DFT results

| compound | space group | case | theory | calculated Eg^dir [eV] | expt. |
|---|---|---|---|---|---|
| orthorhombic-II ZrO2(001) slab | - | t_film = 12.9 Å | PBE0@PBE | 6.044 | bulk ZrO2 (monoclinic, P21/c): smallest direct gap 5.3 eV (electron energy loss spectroscopy) |
| MoAsF | No. 160 | 2D slab, 2-layer | HSE06 | 1.902 | - |
| MgZn5O6 | P31m | (10-10) surface, 9.7 Å film | PBEsol+D3 | 1.742 | - |
| InAlYN3(11-20) slab | No. 156 | t_film = 8.1 Å | r2SCAN | 1.348 | - |
| brookite (TiO2) | - | (010) slab, t_film = 4.6 Å | PBEsol | 3.356 | bulk TiO2 (brookite, Pbca): band gap 3.3 eV |
| InSb | - | (110)-oriented film, around 9 angstroms thick, outermost antimony swapped out for phosphorus | PBE+D3 | 0.465 | - |
| In2TeSe | Pmn21 | - | HSEsol | 0.905 | - |
| KCl | - | (110) film, about 9 Å thick, with Rb for the outermost K | LDA | 4.290 | - |
| ordered GaP0.8Sb0.2 | No. 44 | - | PBE | 0.487 | - |
| chalcopyrite SnCdP2 | - | - | HSE06@PBE | 1.050 | band gap 1.17 eV |
| MgSrO2(001) slab | No. 62 | t_film = 17.1 Å | RPBE | 2.932 | - |
| InGaAl3As5 | R3m | (11-20) surface, 4.1 Å film | HSE06 | 2.615 | - |
| AlGa2NP2(100) slab | No. 44 | t_film = 5.4 Å | HSE06@PBE | 1.093 | - |
| GeBiSbTe4 | No. 160 | 2D slab, 2-layer | HSEsol | 0.746 | bulk GeBiSbTe4 (trigonal, R-3m): band gap 0.2 eV |
| Ta2O5(010) slab | No. 59 | t_film = 19.7 Å | HSEsol | 3.438 | bulk Ta2O5 (Amm2): band gap 4.0 eV (powder, diffuse reflectance) |
| zinc blende CdSe(110) slab | No. 216 | t_film = 12.9 Å | TPSS | 1.367 | bulk CdSe (sphalerite, F-43m): band gap 1.7 eV (300 K, direct) |
| CsO | Immm | (010) surface, 12.7 Å film | PBEsol | 1.211 | - |
| SnRb2F6(10-10) slab | No. 164 | t_film = 10.7 Å | HSE06@PBE | 7.670 | - |
| PtSn3Se8 | No. 12 | - | PBE0@PBE | 2.042 | - |
| hexagonal ZnTe(10-10) slab | No. 186 | t_film = 3.8 Å | HSE06@PBE | 2.945 | ZnTe (P63mc): band gap 2.3 eV (nanostructure, micro-photoluminescence of single nanowires at room temperature) |
| Ge2SbAlS5 | No. 156 | 2D slab, number of layers: 1 | LDA | 0.829 | - |
| tetragonal HfO2 | - | - | HSE06@PBE | 6.549 | HfO2 (monoclinic, P21/c): smallest direct gap 5.61 eV (powder, 300 K, diffuse reflectance) |
| AlTaO4 | C2/m | (001) surface, 18.6 Å film | PBE0@PBE | 6.583 | - |
| ordered W0.5Mo0.5S1.25Se0.75 | No. 8 | 2D slab, 2-layer | HSE06@PBE | 1.960 | - |